Simulation summary

Compound & Symmetry & System & Theory & Remark & Result & experiment \\
\hline
triclinic ordered MoOI0.5Cl3.5 & P1, #1 & -0.75% (100) biaxial strain & r²SCAN+rVV10 & doubtful & hole mass (harmonic mean over directions) 2.767 m_e & - \\
trigonal ordered Sc0.5Ga2.5BN4 & P3m1, #156 & - & TM & doubtful: the cell isn't fully relaxed & hole mass (harmonic mean over directions) 0.678 m_e & - \\
orthorhombic Zr3Pt2NiSi3 & Imm2, #44 & in the Ti3Pt2NiSi3 lattice & PBEsol & - & hole mass (harmonic mean over directions) 1.225 m_e & - \\
Mg4CdZnS6 & P2/m & at 4 GPa & r²SCAN+D4 & - & hole mass (harmonic mean over directions) 0.749 m_e & - \\
tetragonal AgBGeSe4 & I-4, #82 & - & PBEsol & - & hole mass (harmonic mean over directions) 1.018 m_e; median energy of the optical transitions 3.927 eV & - \\
trigonal ZrMo2O8 & P-3m1, #164 & - & LDA & - & hole mass (harmonic mean over directions) 3.161 m_e & - \\
rhombohedral InGa3Al2N6 & R3, #146 & -3% (11-20) biaxial strain & r²SCAN & - & hole mass (harmonic mean over directions) 0.638 m_e; energy relative to the unstrained cell 25.84 meV/atom; mean in-plane stress, positive in tension -11.82 GPa & - \\
TiSn2SSe5 & P3m1 & on the lattice of HfSn2SSe5 & SCAN & - & hole mass (harmonic mean over directions) 0.922 m_e & - \\
orthorhombic C7H9N & Fdd2, #43 & - & r²SCAN+D4 & doubtful & hole mass (harmonic mean over directions) 3.630 m_e & - \\
CdSnO3 & R-3 & at 10 GPa & HSE06 & doubtful & hole mass (harmonic mean over directions) 2.451 m_e & - \\
triclinic C20H16Br2 & P-1, #2 & +1.6% biaxial strain in (001), no Poisson relaxation & r²SCAN+rVV10 & doubtful & hole mass (harmonic mean over directions) 5.543 m_e & - \\
rhombohedral ordered Mg0.25Cd0.75S0.25Te0.75 & R3m, #160 & - & r²SCAN & - & hole mass (harmonic mean over directions) 0.271 m_e & - \\
trigonal ordered Hf0.5Ti1.5SiC3 & P3m1, #156 & - & r²SCAN & - & hole mass (harmonic mean over directions) 1.718 m_e & - \\
C16H30Si2 & P-1 & - & r²SCAN+D3(BJ) & - & hole mass (harmonic mean over directions) 3.055 m_e & - \\
Al2Te2S3 & C2/m & - & TASK & doubtful & hole mass (harmonic mean over directions) 0.310 m_e & - \\
triclinic TeSe3O & P1, #1 & under uniaxial strain of +4.5% in the [010] direction & r²SCAN & doubtful: the cells may differ in a second way, such as a distortion that only some of them made, so their differences needn't come from the stated change & hole mass (harmonic mean over directions) 1.322 m_e; uniaxial stress, positive in tension 0.596 GPa & - \\
SrAsH & R3m & - & r²SCAN & - & hole mass (harmonic mean over directions) 0.291 m_e; median energy of the optical transitions 4.620 eV & - \\
tetragonal Sr4Hf3O10 & I4/mmm, #139 & -0.5% (110) biaxial strain & PBEsol & - & hole mass (harmonic mean over directions) 1.329 m_e; energy relative to the unstrained cell 0.738 meV/atom; mean in-plane stress, positive in tension -1.459 GPa & - \\
tetragonal Ga2S2Te & I4_1md, #109 & -3% biaxial strain in (110), no Poisson relaxation & PBEsol & - & hole mass (harmonic mean over directions) 0.428 m_e; energy relative to the unstrained cell 10.87 meV/atom; mean in-plane stress, positive in tension -2.300 GPa & - \\
delta-GaSe & P6_3mc, #186 & - & GLLB-SC & - & hole mass (harmonic mean over directions) 0.324 m_e & GaSe (P63mc): hole mass = 2.16 m_e (film, 1 layer, in the basal plane, room-temperature ARPES) \\
PbMg2SeTe2 & Cm & on the lattice of PbCd2SeTe2 & GLLB-SC & - & hole mass (harmonic mean over directions) 0.838 m_e & - \\
orthorhombic Al4ZrGeS10 & Amm2, #38 & +0.5% (100) biaxial strain & GLLB-SC & - & hole mass (harmonic mean over directions) 0.585 m_e & - \\
HfW2O8 & P-3m1 & - & r²SCAN+D3(BJ) & doubtful & hole mass (harmonic mean over directions) 3.273 m_e & - \\
corundum-type Mg4Ta2O9 & - & at a pressure of 3 GPa & r²SCAN & doubtful & hole mass (harmonic mean over directions) 1.305 m_e & - \\
triclinic C8H8OS2 & P-1, #2 & +1% (001) biaxial strain & LDA & - & hole mass (harmonic mean over directions) 4.000 m_e & - \\
orthorhombic MgHg4Zn2S7 & Imm2, #44 & - & PBEsol & - & hole mass (harmonic mean over directions) 0.161 m_e & - \\
monoclinic SrCaZr3O8 & Cm, #8 & - & r²SCAN+rVV10 & doubtful & hole mass (harmonic mean over directions) 2.086 m_e & - \\
orthorhombic GeSe & - & under uniaxial strain of -0.75% in the [010] direction & r²SCAN+rVV10 & - & hole mass (harmonic mean over directions) 0.984 m_e; energy relative to the unstrained cell 0.169 meV/atom; uniaxial stress, positive in tension -0.419 GPa & - \\
tetragonal BaMg2P2 & I4/mmm, #139 & - & TASK & - & hole mass (harmonic mean over directions) 0.553 m_e & - \\
Al3Ga3S6TeSe2 & Cm & +1% biaxial strain in the (001) plane & LDA & - & hole mass (harmonic mean over directions) 0.752 m_e & - \\
orthorhombic Ba2MgAs2 & Ibam, #72 & - & MS0 & - & hole mass (harmonic mean over directions) 0.414 m_e & - \\
rhombohedral AlInTe3 & R3m, #160 & - & LDA & - & hole mass (harmonic mean over directions) 0.341 m_e & - \\